Computed values

According to r2SCAN meta-GGA, NaO2Cl (C2/c) (+1% uniaxial strain along [001], other dimensions held) has an energy relative to the unstrained cell of 0.315 meV/atom and a uniaxial stress, positive in tension of 0.681 GPa.
At the SOGGA level, rhombohedral RaNiBr₆ (R-3m, No. 166) shows a formation energy of -1.1 eV/atom.
According to GGA-PBEsol, hexagonal YZn₂Al₃ (P6/mmm, No. 191) has a density of states within about 0.2 eV of the Fermi level of 0.400 states/eV per atom, a Drude plasma energy (mean over directions) of 5.585 eV, a Drude plasma energy (in the basal plane) of 5.443 eV, a Drude plasma energy (along c) of 5.858 eV, a resistivity times mean free path, ρλ (mean over directions) of 11.74 10⁻¹⁶ Ω m² and a resistivity times mean free path, ρλ (in the basal plane) of 12.65 10⁻¹⁶ Ω m².
According to r2SCAN meta-GGA, rhombohedral VRuCoSi₃ (R3m, No. 160) (-1% equibiaxial strain in (0001)) (remark: without LO-TO splitting) has a highest zone-center phonon frequency of 387 cm-1.
According to HISS+SOC, hexagonal NbAu₂ (P6/mmm, No. 191) has a volume of 17 Å³/atom. In experiments on NbAu2 (P6/mmm), the volume is 16.89 Å³/atom (diffraction).
At the optB86b-vdW level, ZrNi2Si2 (I4/mmm) (-2.25% biaxial strain in the (110) plane) shows a density of states within about 0.2 eV of the Fermi level of 0.560 states/eV per atom, an energy relative to the unstrained cell of 14.26 meV/atom and a mean in-plane stress, positive in tension of -7.375 GPa.
According to DFT-LDA, monoclinic CaZnAs (C2/m, No. 12) has a calculated band gap of 0.3 eV.
According to r2SCAN+rVV10, rhombohedral Ba₂SrMn₂O₈ (R-3m, No. 166) (-0.75% equibiaxial strain in (0001)) has a largest spin moment on one atom of 1.535 μB, an energy relative to the unstrained cell of 0.736 meV/atom and a mean in-plane stress, positive in tension of -1.083 GPa.
According to r2SCAN meta-GGA, AgSn2Te3 (Immm) (+2% uniaxial strain along [010]) has a longest distance from Ag to its first shell of neighbours of 3.140 Å and a mean transverse strain of -0.381 %.
At the HSE06 hybrid DFT level, orthorhombic ZrNb₃CN₃ (Amm2, No. 38) (remark: doubtful: it includes the strain energy of another functional's geometry) shows a formation energy of -1.2 eV/atom.
At the r2SCAN+D3(BJ) level, Sb4Se3 (Pnma) shows a volume of 33 Å³/atom.
According to GGA-PBEsol, monoclinic Ra₃SrCa₂Se₃Te₃ (Cm, No. 8) has a highest zone-centre vibration of the computed cell of 174.4 cm⁻¹, an energy of mixing from RaSrSeTe and RaCaSeTe in the R3m structure of 3.551 meV/atom and a hole mass (harmonic mean over directions) of 0.410 m_e.